DFT results

HfSnS4 (space group Imma), (110) surface, 5.1 Å film
functional: HSE06@PBE
electron affinity: 4.48 eV

OsSe2 (space group Pnnm), (010) surface, 8.9 Å film
functional: PBEsol
mean distance to the nearest neighbour: 2.398 Å
distance between the film's outermost nuclei: 7.591 Å
shortest distance between two atoms: 2.323 Å

lautite (CuAsS)
functional: PBEsol
lattice constant a: 11.26 Å
lattice constant b: 3.759 Å
lattice constant c: 5.367 Å
experimental value: a = 11.356, b = 3.754, c = 5.453 Å (diffraction, on the paper's own axes)

CdHgSeTe (space group P3m1), (11-20) surface, 8.9 Å film
functional: PBE
ionization potential: 5.37 eV